r2SCAN run on Ba4Zr5O14 (#65) finished: magnetic moment per atom = 0.00 μ_B/atom
r2SCANh run on V2O3F (#38) finished: maximum local moment m_max = 1.43 μB, volume magnetization μ_0M = 0.57 T, energy by which FM order is favored over the best competing order = 13 meV per magnetic atom
PBE run on sulphur (#152) finished: volume per atom = 34.8 Å³/atom; vs expt.: S (Fddd): volume = 25.78 Å³/atom (diffraction)
isotropic Eliashberg theory in PBEsol run on SrPtGeSb2 (#107) finished: superconducting critical temperature T_c from the isotropic Eliashberg equations = 1.5 K
r2SCAN+rVV10 run on HoSBr (#59) finished: formation energy = -2.31 eV per atom
r2SCAN run on Zn2Pt3O8 (#160) finished: incompressibility = 82 GPa
PBEsol+DMFT at 600 K, paramagnetic run on RbCrCl3 (P4/mbm), double counting: following, kelvin: 600 finished: PM-phase electronic gap within DMFT = 0.8 eV, max. long-lived local moment m_z (DMFT, PM phase) = 3.9 μB, maximum DMFT instantaneous local moment √⟨m_z²⟩ = 3.99 μB
r2SCAN+rVV10 run on TlCrO2 (#166) finished: formation energy = -1.72 eV per atom
r2SCAN run on La4Mg2NiAl3 (Immm) finished: formation energy = -0.28 eV per atom
r2SCAN+rVV10 run on KTbTe2 (#166) finished: theoretical density = 5.35 g/cm^3, energy above the convex hull of competing phases = -160 meV per atom
r2SCAN run on BaFe4P12 (Im-3) finished: theoretical density = 4.96 g/cm^3, energy above the convex hull of competing phases = 82 meV per atom, cohesive energy E_c = 4.04 eV per atom, D(E_F) = 0.35 per eV per atom
PBEsol+DMFT at 600 K run on Ba2CoMoO6 (Fm-3m) finished: relative spectral weight of the magnetic ions at the poorer edge of that gap = 5 %